Compound & Symmetry & Case & experiment & Functional & Remark & Result \\
\hline
L12 Pt3In & Pm-3m & - & density = 18.33 g/cm³ (yixunite, given as specific gravity) & r²SCAN & - & density 17.97 g/cc; energy relative to competing phases -38 meV/atom; crystal binding energy relative to isolated atoms 5.29 eV atom⁻¹; DOS at the Fermi level 0.78 per eV per atom \\
KCuNb2S4 & P3m1 & - & - & r²SCAN & - & heat of formation -1.18 eV atom⁻¹ \\
trigonal Li3LaSb2 & P-3m1 & face: (0 0 1) & - & r2SCAN, with faces that a learned potential relaxed and DFT didn't & - & nanoparticle formation energy ΔEf at a size of 5 nm, using slab models relaxed only with a machine-learned interatomic potential -0.905 eV atom⁻¹ \\
HfO2: polar orthorhombic HfO2 with 1 Al, 1 La and 1 O added, and 2 Hf removed, in charge state −2, structure 05d724 & - & - & - & our DFT code (PBEsol) & - & energy referenced to the starting point -0.13 eV \\
cubic niobium phosphide (NbP) & Fm-3m & - & - & r2SCAN+rVV10 & - & net magnetization 0.00 μ_B/atom \\
rhombohedral LiPbBr3 & R3c & - & - & r2SCAN+rVV10 & - & V/N 28.7 Å³/atom \\
(111) cubic BaPb3 surface & Pm-3m & - & - & GGA-PBE & - & γ_surf 0.32 J m-2 \\
(001) tetragonal CsCu4Au4 surface & P4/mmm & another cut & - & GGA-PBE & - & γ_surf 0.46 J m-2 \\
SiO2: α-quartz with 1 B, 1 Na and 1 H added, and 1 O removed, in charge state +2, structure ad0a67 & - & - & - & our DFT code (PBEsol) & - & energy referenced to the starting point 0.16 eV \\
Si: silicon with 3 Si and 1 H added, in charge state +1, structure c05041 & - & - & - & our DFT code (PBEsol) & - & energy referenced to the starting point 2.01 eV \\
hexagonal ScRuGe & P-62m & - & - & r²SCAN & - & V/N 16.1 Å³/atom \\
La2O2Se & P-3m1 & - & volume = 20.44 Å³/atom (diffraction) & r²SCAN & - & V/N 20.8 Å³/atom \\
rhombohedral SmZnPO & R-3m & - & - & r²SCAN & 4f moments left out & net magnetization 0.00 μ_B/atom \\
(10-11) α-sodium cobalt oxide surface & - & no spin & - & r²SCAN & - & γ_surf 1.61 J m-2 \\
4H-PbI2 & P63mc & - & PbI2 (2H, P-3m1): density = 6.16 g/cm³; PbI2 (P-3m1): cohesive energy = 139.7 kcal/mol & r2SCAN+rVV10 & - & density 6.01 g/cc; energy relative to competing phases -732 meV/atom; crystal binding energy relative to isolated atoms 2.74 eV atom⁻¹ \\
orthorhombic Sr3PO4N & Fmm2 & compare: mixture & - & RPBE & - & volume V from the Hammer–Hansen–Nørskov functional (RPBE) 15.36 Å³/atom; E_form (GGA-RPBE) -2.242 eV atom⁻¹ \\
(110) fluorite-type AuIn2 surface & - & - & - & r2SCAN+rVV10 & - & γ_surf 0.89 J m-2 \\
monoclinic lithium tellurate (Li2TeO4) & P2_1/c & - & Li2TeO4 (P4122): volume = 10.82 Å³/atom (diffraction) & the learned potential PET-MAD, at its own relaxed structure and not DFT's & - & MLIP-relaxed volume 10.47 Å³/atom; formation energy from a machine learning potential at its own optimized geometries -1.636 eV atom⁻¹; ML-potential decomposition energy (negative if stable, all structures relaxed with the same potential) 24 meV/atom \\
HfZrO4 & P-4m2 & - & - & r²SCAN & - & V/N 11.2 Å³/atom \\
tetragonal Ti3N2S & P4/nmm & - & - & r²SCAN & - & heat of formation -1.73 eV atom⁻¹ \\
hexagonal ScMgGa & P-62m & - & - & GGA-PBE & - & calculated bandgap energy 0.00 eV \\
monoclinic Ca2ScNbO6 & P2_1/c & neutral O vacancy & - & r²SCAN & - & change in total cell magnetization due to one vacancy 0.00 Bohr magnetons \\
trigonal Al3SiCN3 & P3m1 & - & - & r²SCAN & - & calculated bandgap energy 4.21 eV \\
LaAuGe & P63mc & - & - & GGA-PBE & - & heat of formation -0.89 eV atom⁻¹ \\
rhombohedral ScGaS3 & R-3m & - & - & HSE06+D3 & - & heat of formation -1.47 eV atom⁻¹ \\
Cs2ZnO2 & I4/mmm & - & - & r²SCAN & - & density 4.50 g/cc; energy relative to competing phases 31 meV/atom; crystal binding energy relative to isolated atoms 3.11 eV atom⁻¹ \\
hexagonal Ba2PtGe3 & P6/mmm & - & - & r²SCAN & - & V/N 27.2 Å³/atom \\
Br|Ge2Si3|Br with 12×10¹² electrons per cm² & - & - & - & VASP (PBE, rigid bands) & - & Stark shift of Eg 160 meV; capacitance-equivalent SiO₂ thickness 1.52 nm \\
Ti7N8 & Fm-3m & compare: mixture & - & RPBE & - & volume V from the Hammer–Hansen–Nørskov functional (RPBE) 10.18 Å³/atom; E_form (GGA-RPBE) -1.405 eV atom⁻¹ \\
(110) fluorite thoria surface & - & - & - & r²SCAN & - & IP from the functional used for the slab 5.01 eV; electron affinity calculated with the slab's functional 0.08 eV \\
WS2 (dopant: Ta, doping density: 10^20.6/cm³, growth: 1100 °C at anion share 0.7) & - & - & - & VASP (PBEsol with hybrid band edges) & - & log₁₀ of the hole density in cm⁻³ 20.60; supersaturation Δμ 0.0213 eV \\
hexagonal ThNi2H2 & P6/mmm & - & - & r2SCAN+rVV10 & - & density 10.44 g/cc; energy relative to competing phases 75 meV/atom; crystal binding energy relative to isolated atoms 4.58 eV atom⁻¹; DOS at the Fermi level 0.46 per eV per atom \\